First-principles data

DFT-PBEsol predicts that tin (Sn) (Fm3̄m, cubic) (remark: doubtful: the differences between the cells may be largely numerical noise or rounding) has a compression modulus of 56 GPa. As measured, Sn (I41/amd) has a bulk modulus of 53 GPa.

DFT-r2SCAN gives Sr3P4 (Fdd2) a conduction-band effective mass of 0.75 m_e.

PET-MAD-S 1.6 (machine-learned potential) gives NbTaB₂ (Amm2, orthorhombic) (uniaxial [100] strain of +2%) an atomic volume of 11.5 Å^3/atom.

SevenNet-0 (machine-learned potential) predicts that TiZrMg₂O₆ (R3, rhombohedral) has a lowest optical phonon frequency at Γ (imaginary shown as negative) of 163.8 cm^-1.

SevenNet-0 (machine-learned potential) gives Zn₂GeSiN₄ (Pc, monoclinic) ((001) plane strained biaxially by +1.5%) an elastic strain energy of 4.945 meV/atom and an average in-plane stress (tensile positive) of 4.703 GPa.

Stillinger-Weber (force field) predicts that CdZn₂Te₃ (Cmc2₁, orthorhombic) has an atomic volume of 30.1 Å^3/atom.

MACE-MPA-0 (machine-learned potential) predicts that NiFeTe₂ (P3̄m1, trigonal) ((101̄0) plane strained biaxially by -1.5%) has an elastic strain energy of 3.062 meV/atom and an average in-plane stress (tensile positive) of -1.817 GPa.

DFT-PBE predicts that Ti₂VHfO₈ (P422, tetragonal) has a max. atomic spin moment m_s of 1.048 μ_B.

DFT (LDA) gives C54 titanium disilicide (at 12 GPa) a mean density of states in a window of roughly ±0.2 eV centred on E_F of 0.333 states/eV per atom.

PBE+D3(BJ) gives ZnSn₂CdO₄ (P4mm, tetragonal) (at 1.5 GPa) (remark: doubtful: the gap is so narrow that the bands may be inverted) a directionally averaged hole effective mass (harmonic mean) of 1.145 m_e.

DFT-PBE predicts that Pb₂ZrBaO₇ (Imma, orthorhombic) has a directionally averaged hole effective mass (harmonic mean) of 0.997 m_e.

RPBE gives Al₄Ga₄P₃As₅ (Pm, monoclinic) (remark: doubtful: it includes the strain energy of another functional's geometry) an enthalpy of formation of -0.44 eV/atom.

DFT-PBEsol predicts that a 2D slab of BiScSb₂Se₆ has a conduction-band effective mass of 0.19 m_e.

DFT-PBEsol predicts that TiW₃Si₅ (Cm, monoclinic) has an enthalpy of formation of -0.37 eV/atom.

PBE+D3 predicts that sodium nitrite (NaNO₂) (Imm2, orthorhombic) (uniaxial [010] strain of +1%) has an elastic strain energy of 0.171 meV/atom and a uniaxial stress (tension positive) of 0.526 GPa.

PET-OMat-S (machine-learned potential) predicts that Al₂TaTi (I4/mmm, tetragonal) has a VRH shear modulus G of 71.11 GPa, a Young's modulus (Voigt–Reuss–Hill average) of 181.8 GPa, an elastic stiffness c11 of 180.0 GPa, an elastic stiffness c12 of 129.9 GPa, an elastic stiffness c13 of 103.9 GPa and an elastic stiffness c33 of 196.0 GPa.

DFT-HSE06 gives Sn₃Ge₃Si₂ (P3m1, trigonal) (at 1.5 GPa) (remark: doubtful: the k-points may have missed a band edge, or a crossing of bands) a calculated min. direct gap of 0.367 eV.

DFT-PBE predicts that CdCu₂SiTe₄ (I4̄2m, tetragonal) (at 4 GPa) has a calculated E_gap of 0.55 eV.

PW91 gives zinc-blende hafnium monocarbide (at 12 GPa) a calculated min. direct gap of 0.285 eV.

EAM (force field) predicts that Fe₂Ta (Fd3̄m, cubic) has an isotropic aggregate V_P of 5.295 km/s, a transverse acoustic velocity v_T in polycrystalline form of 2.739 km/s and an elastic Debye temperature θ_D of 387.9 K.

DFT-PBE gives GeSnO₄ (P2₁, monoclinic) an enthalpy of formation of -1.45 eV/atom.

DFT-PBE gives Ge₃Si₃N₈ (Imm2, orthorhombic) (-4.5% strain along [100], no Poisson relaxation) a mean distance to the closest neighbouring atom of 1.840 Å, a shortest Ge–neighbor distance in the first coordination shell of 1.828 Å and a longest Ge bond length in the first coordination shell of 2.006 Å.

DFT-r2SCAN predicts that GeSi₅N₈ (Pm, monoclinic) has an a-axis length of 7.659 Å, a lattice parameter b of 2.934 Å, a c of 7.685 Å, a density of 3.603 g/cm³, a mean distance to the closest neighbouring atom of 1.736 Å and a β (conventional cell) of 119.8 °.

GW (G0W0 from PBE) predicts that lanthanum tantalate (LaTaO₄) (P4̄m2, tetragonal) (at 2.5 GPa) has a calculated E_gap of 3.12 eV.

RPBE predicts that Nb₃Ta₂C₂N₃ (Amm2, orthorhombic) ((001) plane strained biaxially by +1%) has a calculated E_gap of 0.00 eV.

DFT-PBEsol gives PdFeB₂ (Amm2, orthorhombic) a density of 8.445 g/cm³, a mean distance to the closest neighbouring atom of 1.990 Å, an a-axis length of 3.058 Å, a lattice parameter b of 3.045 Å, a c of 7.765 Å and a ⟨d_NN⟩ (Pd site, 7-fold coordination) of 2.265 Å.

DFT-r2SCAN gives Ni₃Pd₂Pt₃Si₄ (Pm, monoclinic) (+1.5% strain along [001], no Poisson relaxation) a calculated E_gap of 0.00 eV.

DFT-HSE06 gives Sn5S2Se3 (R-3m) (remark: doubtful: the step to a band edge, which was taken from another method's bands, may not hold here) a calculated E_gap of 0.00 eV.

PET-OMat-S (machine-learned potential) gives Pt2Pd2GeSi3 (Pm) an enthalpy of formation of -0.56 eV/atom.

rSCAN gives Sn₄CuAu₃ (P2/m, monoclinic) (uniaxial [001] strain of +3%) a mean density of states in a window of roughly ±0.2 eV centred on E_F of 0.330 states/eV per atom.

PBE+D3(BJ) predicts that Ni₂Co₃Ge₂Si₃ (Cmmm, orthorhombic) has a mean density of states in a window of roughly ±0.2 eV centred on E_F of 0.564 states/eV per atom, a spin polarisation of the electronic states near the Fermi level of -16.36 % and a max. atomic spin moment m_s of 0.528 μ_B.

AM05 predicts that Mo (Fm-3m) has an atomic volume of 15.5 Å^3/atom. As measured, Mo (Im-3m) has a volume of 15.57 Å³/atom (diffraction).